Computed values

PBEsol run on cubic Na3SbSe4 finished: average volume per atom = 25.3 Å^3/atom [experimental value: volume 26.38 Å³/atom (diffraction)]
BKS (force field) run on β-cristobalite SiO2 [I-42d], biaxially strained by -1.5% in the (001) plane (remark: doubtful) finished: total energy per atom referenced to zero strain = 0.680 meV atom⁻¹, average in-plane stress (tensile positive) = -0.312 GPa